DFT results

We ran r2SCAN, by a search for non-collinear orders on CuMn₂NaSe₃ (Cmcm) and found that its net moment μ_net with unconstrained spin directions is 0.00 μB per formula unit.
We ran r2SCAN+D4 on Ge₂Sb₄Se₃ (R3̄m) and found that its formation enthalpy is -0.11 eV/atom.
When magnesite (MgCO3) (R-3c) is calculated with DFT-r2SCAN, the density is 3.02 g/cc, the ΔE vs. competing phases is -150 meV per atom and the cohesive energy per atom is 5.78 eV/atom. Experiment gives MgCO3 (R-3c) a density of 3 g/cm³ (magnesite, specific gravity) and a cohesive energy of 2707.7 kJ/mol, or 5.6127 eV per atom (298.15 K, atomisation enthalpy at 298 K).
When Ga₃NbV₄ (P4/mmm) (double counting: fixed, bands: r2scan, kelvin: 600) is calculated with r2SCAN+DMFT at 600 K with a fixed double counting, paramagnetic, the band gap of the paramagnetic state from DMFT is 0.0 eV, the largest dynamically screened local magnetic moment along a single axis in the paramagnetic phase (DMFT) is 0.55 Bohr magnetons and the largest unscreened (instantaneous) local moment along one axis within DMFT is 1.97 Bohr magnetons.
When CIn₄ (Pm3̄m) is calculated with DFT-r2SCAN, the density is 7.07 g/cc, the ΔE vs. competing phases is 729 meV per atom, the cohesive energy per atom is 2.71 eV/atom and the DOS at E_F is 0.47 per eV per atom.
When ordered GaSb₀.₅As₁.₅ (P3m1) is calculated with r2SCAN+rVV10, the V/N is 23.5 Å³/atom.
When BaO₆W₂ (C2/m) is calculated with r2SCAN+U, the formation enthalpy is -2.47 eV/atom.
We ran r2SCAN+U on NiO₆SiY₂ (C2/m) and found that its maximum on-site magnetic moment is 1.69 Bohr magnetons, its magnetic polarization J is 0.00 T and its energy by which FM order is favored over the best competing order is -2 meV per magnetic atom.
When ordered GaAs₀.₂₅P₀.₇₅ (P4̄3m) is calculated with DFT-HSE06, the formation enthalpy is -0.50 eV/atom.
When CuIrO₂ (Pmmm) is calculated with DFT-r2SCAN, the V/N is 11.4 Å³/atom.
When RaAg2Au4 (Pmc21) is calculated with DFT-r2SCAN, the V/N is 22.2 Å³/atom.
When O₆Sb₂V (P3̄1m) (start: HSE06) is calculated with spin-polarised G0W0@HSE06 (with PBEsol+U's spin-orbit coupling added), the HSE06+G0W0 band gap with spin-orbit coupling is 2.05 eV, the exchange splitting of the conduction band minimum from G0W0 on top of HSE06 including spin-orbit coupling is 0.00 eV and the E(lowest empty d) − E_CBM (G₀W₀/HSE06 + SOC) is 3.85 eV.
When O₁₃Si₄V₄ (P1̄) is calculated with r2SCAN+U (remark: not an altermagnet), the maximum spin polarization of the current over all directions is 0.00 %, the largest altermagnetic band splitting is 0.00 eV and the average altermagnetic spin splitting is 0.000 eV.
When Ag₄CdCs₂F₂₆Fe₆ (C2/m) is calculated with DFT-r2SCAN, the formation enthalpy is -2.38 eV/atom.
When Bi2Cd2Mn3In4Te8 (Pmm2) is calculated with r2SCAN+rVV10, the maximum on-site magnetic moment is 4.38 Bohr magnetons, the magnetic polarization J is 0.09 T and the energy by which FM order is favored over the best competing order is -68.2 meV per magnetic atom.
We ran DFT-r2SCAN on orthorhombic calcium dichloride (Pnnm) and found that its density is 2.19 g/cc, its ΔE vs. competing phases is -252 meV per atom and its cohesive energy per atom is 4.30 eV/atom. In experiments on it, the density is 2.16 g/cm³ (298 K) and the cohesive energy is 4.203 eV per atom (standard atomization enthalpy).
We ran DFT-r2SCAN on the (211) surface of VCrMn4Co6B6 (Pmm2) and found that its surface energy γ is 3.01 J/m².
We ran DFT-r2SCAN on MoN₄Y₂ (Pnma) and found that its computed VBM–CBM gap is 2.40 eV.
We ran r2SCAN+rVV10 on CoMgTe₃ (P2₁) and found that its density is 5.92 g/cc, its ΔE vs. competing phases is 49 meV per atom, its cohesive energy per atom is 3.34 eV/atom and its DOS at E_F is 0.19 per eV per atom.
We ran DFT-r2SCAN on LiMn2Ga (Fm-3m) and found that its G is 55.4 GPa and its elastic modulus is 132 GPa.
When Ti3Fe4Ge (Im-3m) is calculated with DFT-PBEsol, the formation enthalpy is -0.48 eV/atom.
We ran DFT-r2SCAN on Zr7B3 (P-3m1) and found that its V/N is 17.5 Å³/atom.
We ran DFT-r2SCAN on seifertite (SiO2) (Pbcn) and found that its V/N is 7.7 Å³/atom. Experimentally, SiO2 (P3121) has a volume of 12.56 Å³/atom (diffraction).
When FeHMnO₃ (Pna2₁) is calculated with r2SCAN+U+rVV10, the net magnetic moment μ is 0.00 Bohr magnetons per atom.